Simulation summary

Formula & Space group & Case & experiment & Theory & Remark & Highest zone-center phonon [cm-1] \\
\hline
rock-salt nickelous oxide & - & ε_biax = -0.8% in the (001) plane & NiO (Fm-3m): highest zone-centre phonon = 399 cm⁻¹ (at room temperature, by infrared reflectivity, on a single crystal) & PBEsol & not the ground state; doubtful; without LO-TO splitting & 365 \\
Hf3Fe2Cu & P4/mmm & - & - & MACE-MPA-0 (machine-learned potential) & without LO-TO splitting & 190 \\
Sr4Cd5La & P4/mmm & - & - & PBEsol & without LO-TO splitting & 112 \\
Sr3PtIn3Sn2 & P-62m & - & - & PET-OMat-S (machine-learned potential) & without LO-TO splitting & 139 \\
CaInSn4 & Immm & - & - & MACE-MPA-0 (machine-learned potential) & doubtful: it relaxed to a cell whose proportions differ from the given one's by over 8%; without LO-TO splitting & 153 \\
C26H16 & P-1 & at 0.5 gigapascals & - & rVV10 & without LO-TO splitting & 3114 \\
Fe2Pt7 & Fmmm & - & - & PET-OMat-S (machine-learned potential) & without LO-TO splitting & 215 \\
Cu2HgSiS2Se2 & Fmm2 & - & - & r2SCAN & without LO-TO splitting & 467 \\
Ta2W2Cu & I4/mmm & - & - & PET-OMat-S (machine-learned potential) & without LO-TO splitting & 190 \\
C2F6Hg2O6S2 & P-1 & - & - & r²SCAN+D3(BJ) & without LO-TO splitting & 1268 \\
Mg2Ag3Cd3 & P-6m2 & - & - & PBEsol & without LO-TO splitting & 246 \\
rock-salt YAs & Fm-3m & on the lattice of NpAs & - & LDA & without LO-TO splitting & 202 \\
RhNiAl & P3m1 & - & - & PBEsol & without LO-TO splitting & 374 \\
Zn2Sc3AlO8 & R-3m & - & - & SevenNet-l3i5+D3(BJ) (machine-learned potential) & without LO-TO splitting & 633 \\
LaAuO2 & P2/c & - & - & MACE-MPA-0+D3(BJ) (machine-learned potential) & without LO-TO splitting & 476 \\
Mg2InN & R-3m & - & - & HSE06 & without LO-TO splitting & 500 \\
VMo5ZrN7 & R3m & - & - & MACE-MPA-0 (machine-learned potential) & without LO-TO splitting & 489 \\
Ti3Ru2Pt & P4/mmm & - & - & MACE-MPA-0 (machine-learned potential) & without LO-TO splitting & 276 \\
AuAgZn2In2 & P3m1 & - & - & PET-OMat-S (machine-learned potential) & without LO-TO splitting & 146 \\
HfRh5 & Cmmm & - & - & MACE-MPA-0 (machine-learned potential) & without LO-TO splitting & 187 \\
cupric molybdate & P4/nbm & - & - & PET-OMat-S (machine-learned potential) & without LO-TO splitting & 742 \\
C34H26 & P-1 & at 1 GPa & - & r²SCAN+D3(BJ) & without LO-TO splitting & 3215 \\
Os4O5 & Cmcm & - & - & PET-OMat-S (machine-learned potential) & without LO-TO splitting & 912 \\
TiGe2SiO8 & Cmmm & - & - & rigid-ion Morse (force field) & without LO-TO splitting & 968 \\
IrSnTe4 & P2/m & - & - & rev-vdW-DF2 & without LO-TO splitting & 164 \\
SrCaCr2O8 & I-4m2 & - & - & CAM-B3LYP+SOC & without LO-TO splitting & 988 \\
ZrTa2Fe3 & P4/mmm & - & - & HSE06 & doubtful; without LO-TO splitting & 230 \\
PbSnBeSe3 & P21/m & - & - & SevenNet-0 (machine-learned potential) & without LO-TO splitting & 492 \\
Sn4AsP3 & Pm-3m & - & - & PBEsol & without LO-TO splitting & 221 \\
AgCuCoSn & Pmmm & - & - & PBEsol & without LO-TO splitting & 218 \\
Sc6Ga2N & Fm-3m & - & - & PBEsol & without LO-TO splitting & 525 \\
C6H6Te6 & P21/c & - & - & rVV10 & without LO-TO splitting & 3017 \\